CaSrZr2O6 [P4/mmm]
functional: DFT (PBEsol)
atomic volume: 14 Å3/atom

ReVSTe₃ [P3m1, trigonal]
functional: r²SCAN+D3(BJ)
lattice constant a: 3.489 Å
unit-cell parameter c: 12.95 Å
crystal density: 7.930 g/cc
average distance from each atom to its closest neighbor: 2.580 Å
shortest V–X distance (X in the first shell): 2.375 Å
maximum distance from V to its first-shell neighbors: 2.375 Å

TiZr₂HfN₄ [Pmm2, orthorhombic]
functional: WC
N(E) within ~0.2 eV of EF: 0.358 states/eV per atom

Al₂Ga₃As₅ [R3m, rhombohedral]
functional: r2SCAN meta-GGA
directionally averaged hole effective mass (harmonic mean): 0.181 m_0

Cs₂TeI₆ (cesium tellurium iodide) [Fm-3m, cubic]
functional: r2SCAN meta-GGA
formation enthalpy: -1.1 eV per atom

ZrTa₂HfSi₄ [Pmm2, orthorhombic]
functional: DFT (PBE)
N(E) within ~0.2 eV of EF: 0.455 states/eV per atom

4H-tin diselenide [P6₃mc, hexagonal], (0001) in-plane biaxial strain of -1.5%
functional: PBE+D3(BJ)
atomic volume: 25 Å3/atom
lab value: unstrained SnSe2 (P-3m1): volume 25.64 Å³/atom (diffraction)

MoSi3C4 [P3m1], +6.75% shear strain between [11-20] and [1-100]
functional: DFT (PBEsol)
N(E) within ~0.2 eV of EF: 0.300 states/eV per atom
ΔE vs. the undeformed cell: 19.27 meV per atom
shear stress component: 8.746 GPa

MoTiSe₄ [P-6m2, hexagonal], ε_[0001] = -0.75%, uniaxial
functional: GFN1-xTB (tight binding)
remark: doubtful: it relaxed to a cell whose proportions differ from the given one's by over 8%
N(E) within ~0.2 eV of EF: 0.364 states/eV per atom
ΔE vs. the undeformed cell: 0.372 meV per atom
uniaxial stress (+ tensile, − compressive): -0.617 GPa

Cu [Fm-3m], +0.8% biaxial strain in the (001) plane
functional: MEAM (force field)
atomic volume: 12 Å3/atom
lab value: unstrained Cu (Fm-3m): volume 11.81 Å³/atom (diffraction)

Sc2PCl [Fmmm], at 9 GPa
functional: r2SCAN meta-GGA
maximum distance from Cl to its first-shell neighbors: 2.628 Å
(V − V0)/V0: -11.70 %

AlGaN₂ [P3m1, trigonal]
functional: DFT (PBEsol)
remark: without LO-TO splitting
highest optical phonon frequency at Γ: 700 cm-1

NiCo₂Fe [P4mm, tetragonal]
functional: PET-OMat-S (machine-learned potential)
formation enthalpy: 0.0 eV per atom

ZnGeN₂ (zinc germanium nitride) [P3m1, trigonal], (0001) in-plane biaxial strain of +1.5%
functional: LAK
atomic volume: 12 Å3/atom
lab value: unstrained ZnGeN2 (Pna21): volume 11.40 Å³/atom (diffraction)

MoP [P-6m2]
functional: r2SCAN meta-GGA
atomic volume: 14 Å3/atom
lab value: volume 14.35 Å³/atom (diffraction)

MoTe₂ (molybdenum ditelluride), sheet, in-plane εxx = εyy = -3%
functional: DFT (PBEsol)
vacuum work function: 4.3 eV

Al₃Ga₅N₃As₅ [P3m1, trigonal]
functional: PET-OMAD-S (machine-learned potential)
remark: without LO-TO splitting
highest optical phonon frequency at Γ: 703 cm-1

Mo₂WReO₁₂ [I4mm, tetragonal]
functional: DFT (PBEsol)
atomic volume: 14 Å3/atom

Mo₃WTaP₅ [P3m1, trigonal], (10-10) in-plane biaxial strain of -2.4%
functional: PET-MAD-S 1.6 (machine-learned potential)
ΔE vs. the undeformed cell: 23.21 meV per atom
average in-plane stress (tensile positive): -10.98 GPa

TiMgS₃ [P1, triclinic]
functional: GLLB-SC
calculated smallest valence-to-conduction band gap at the same k-point: 0.846 eV

TaC [P63mc]
functional: PW91
N(E) within ~0.4 eV of EF: 0.430 states/eV per atom

Ru₂CaSrO₆ [Imm2, orthorhombic], ε_[100] = +0.75%, uniaxial
functional: r2SCAN meta-GGA
maximum distance from Ru to its first-shell neighbors: 1.999 Å
mean lateral strain ε_lat: -0.215 %

Li2RhIn [F-43m]
functional: r2SCAN meta-GGA
atomic volume: 15 Å3/atom

Ge₈S₂Se₅Te [Pm, monoclinic], ε_[100] = -1%, uniaxial
functional: HSE06@PBE
calculated smallest valence-to-conduction band gap at the same k-point: 1.006 eV

ZnCdS₂ [R3m, rhombohedral], (10-10) in-plane biaxial strain of -1.5%
functional: Stillinger-Weber (force field)
remark: without LO-TO splitting
highest optical phonon frequency at Γ: 464 cm-1

AlInO₃ [R3c, rhombohedral]
functional: DFT (PBE)
calculated bandgap energy: 2.3 eV

Mo2SeTe3 [P21/m], +3.38% shear strain between [001] and [010]
functional: vdW-DF-cx
N(E) within ~0.4 eV of EF: 0.359 states/eV per atom

Al3PAsSb [P3m1]
functional: PBE+D3
atomic volume: 24 Å3/atom

rutile tin dioxide
functional: vdW-DF
remark: doubtful
C11: 108.3 GPa
C12: 168.2 GPa
C13: 98.79 GPa
C33: 310.2 GPa
C44: 68.39 GPa
lab value: C11 261.7 GPa (single crystal), C12 177.2 GPa (cassiterite (rutile structure), 298 K), C13 156 GPa (single crystal, ultrasonic pulse superposition), C33 449.6 GPa (single crystal), C44 103.1 GPa (single crystal, 300 K)

monoclinic tungsten diphosphide
functional: r2SCAN meta-GGA
lattice constant a: 8.483 Å
lattice constant b: 3.189 Å
unit-cell parameter c: 7.475 Å
crystal density: 9.255 g/cc
average distance from each atom to its closest neighbor: 2.386 Å
conventional unit cell angle β: 119.3 degrees
lab value: a = 8.49, b = 3.162, c = 7.456 Å (alpha, monoclinic OsGe2-type, single crystal, single-crystal X-ray diffraction, on the paper's own axes), density 9.3 g/cm³ (α)

Au3Ga3Sb2 [Pmm2]
functional: DFT (PBEsol)
N(E) within ~0.2 eV of EF: 0.394 states/eV per atom

Ni₆Fe₅Mn [P4/mmm, tetragonal]
functional: MEAM (force field)
atomic volume: 12 Å3/atom